1. trigonal Cd2Hg2Se3Te (No. 156): SevenNet-l3i5 (machine-learned potential) Hill shear modulus 11.59 GPa, modulus of elasticity (Hill average) 31.67 GPa, stiffness matrix element C11 54.88 GPa, stiffness matrix element C12 34.78 GPa, stiffness matrix element C13 27.81 GPa, stiffness matrix element C33 64.62 GPa
2. rhombohedral BiGeK (No. 160): DFT (PBEsol) lowest optical-branch frequency at the BZ center (negative for an imaginary mode) 78.32 1/cm
3. tetragonal AlGa6La (No. 123): PET-MAD-S 1.6 (machine-learned potential) E_f -0.35 eV/atom
4. In5Al3As8 (Cm): r2SCAN meta-GGA E_f -0.47 eV/atom
5. orthorhombic AgCuPt2 (No. 47): DFT (PBEsol) atomic volume 14.6 Å3/atom
6. orthorhombic Al2CaSe2Te2 (No. 30): r2SCAN meta-GGA atomic volume 28.9 Å3/atom
7. trigonal NOSb (No. 145): MACE-MPA-0 (machine-learned potential) E_f -0.08 eV/atom
8. tetragonal CdNa2Se4Sn (No. 82): r2SCAN meta-GGA mass per unit volume 4.028 g/cm³, mean nearest-neighbor separation 2.641 angstrom, length of lattice vector a 6.751 angstrom, c 10.73 angstrom, Se-site bond length averaged over the 4 nearest neighbours 2.746 angstrom
9. cubic Ga2OTi6 (No. 225): DFT-LDA lowest optical-branch frequency at the BZ center (negative for an imaginary mode) 156.0 1/cm
10. rhombohedral YCrO3 (yttrium chromite) (No. 167): HSE06 hybrid DFT (remark: not the ground state) largest single-site spin moment (m_max) 2.409 μ_B [measured: YCrO3 (orthorhombic perovskite, Pnma): ordered moment = 2.45 μB (for Cr, 12 K, neutron powder diffraction)]
11. rhombohedral Mg2SeTe (No. 166): PET-OMat-S (machine-learned potential) E_f -1.00 eV/atom
12. Al6PAs5 (C222): PET-OMAD-S (machine-learned potential) atomic volume 22.5 Å3/atom
13. monoclinic MgS6Sr5 (No. 12), at the lattice parameters of Ca5MgS6: M06 calculated bandgap 4.00 eV
14. rhombohedral O12Sc6W (No. 148): DFT (PBEsol) calculated bandgap 3.22 eV
15. trigonal PtTe2 (platinum ditelluride) (No. 164), -2.4% biaxial strain in (0001), no Poisson relaxation: r2SCAN meta-GGA density of states within about 0.2 eV of the Fermi energy 0.384 states/eV per atom, average Fermi velocity 5.409 10⁵ m/s, E_strain 19.80 meV atom⁻¹, average in-plane stress (tensile positive) -5.290 GPa
16. trigonal Cd3SeTe5Zn3 (No. 156), +2% strain applied along the [0001] axis: Stillinger-Weber (force field) lowest optical-branch frequency at the BZ center (negative for an imaginary mode) 27.89 1/cm
17. tetragonal C6HfNb3Ta2 (No. 99): DFT (PBEsol) E_f -0.71 eV/atom
18. rhombohedral CF2Sc2 (No. 166): vdW-DF2 calculated lowest direct bandgap 1.410 eV
19. rhombohedral Ga4HgP4Se (No. 160): AM05 (remark: doubtful: it includes the strain energy of another functional's geometry) E_f -0.36 eV/atom
20. rhombohedral antimony telluride (No. 166): rVV10 (remark: without LO-TO splitting) highest-frequency Γ mode without LO–TO splitting 155 1/cm [measured: highest zone-centre phonon = 165 cm⁻¹ (rhombohedral, Raman spectroscopy)]
21. tetragonal Cl5Cs2ITe (No. 107): DFT (PBEsol) transverse acoustic velocity v_T in polycrystalline form 1.252 km/s, Debye temperature (elastic) 127.8 K
22. trigonal As2Ni2Ta (No. 164), at the lattice parameters of HfNi2As2: r2SCAN+rVV10 density of states within about 0.2 eV of the Fermi energy 0.468 states/eV per atom
23. trigonal LaNi2ScSn2 (No. 164), +2.25% [11-20]/[0001] shear strain: r2SCAN meta-GGA lowest optical-branch frequency at the BZ center (negative for an imaginary mode) 88.47 1/cm
24. tetragonal Co3TaZn2 (No. 123): PET-OMat-S (machine-learned potential) (remark: without LO-TO splitting) highest-frequency Γ mode without LO–TO splitting 240 1/cm
25. tetragonal Al4As4GaSb (No. 119): DFT (PBEsol) (remark: without LO-TO splitting) highest-frequency Γ mode without LO–TO splitting 373 1/cm
26. monoclinic HgSe2Zn (No. 8), at p = 2 GPa: r2SCAN meta-GGA (remark: without LO-TO splitting) highest-frequency Γ mode without LO–TO splitting 226 1/cm
27. rhombohedral Al3InN2Sb2 (No. 160): DFT (PBEsol) lowest optical-branch frequency at the BZ center (negative for an imaginary mode) 21.96 1/cm
28. tetragonal BHg2LiSe4 (No. 82), (001) in-plane biaxial strain of -3%: r2SCAN+D3(BJ)-ATM (remark: doubtful) average high-frequency dielectric constant 8.246, long-wavelength index of refraction (isotropic average) 2.872
29. triclinic Br3ClOTlV (No. 1): r2SCAN+rVV10 (remark: doubtful: two programs disagree under rVV10) length of lattice vector a 3.931 angstrom, c 7.449 angstrom
30. tetragonal Al3Mn4Si (No. 123), (001) in-plane biaxial strain of +0.75%: MACE-MPA-0 (machine-learned potential) (remark: doubtful: it relaxed to a cell whose proportions differ from the given one's by over 8%) E_strain 0.330 meV atom⁻¹, average in-plane stress (tensile positive) 0.525 GPa
31. cubic Ca6O8Pt (No. 225): DFT (PBEsol) lowest optical-branch frequency at the BZ center (negative for an imaginary mode) 141.2 1/cm, average high-frequency dielectric constant 3.969, direction-averaged lattice contribution to the thermal conductivity at 300 K 11.33 W/mK, κ_l,avg (300 K, no isotope scattering) 11.46 W/mK, long-wavelength index of refraction (isotropic average) 1.992, Δn (n_e − n_o) 0.000
32. tetragonal GaIn5Rh4Ru2 (No. 107): PET-MAD-S 1.6 (machine-learned potential) lowest optical-branch frequency at the BZ center (negative for an imaginary mode) 67.48 1/cm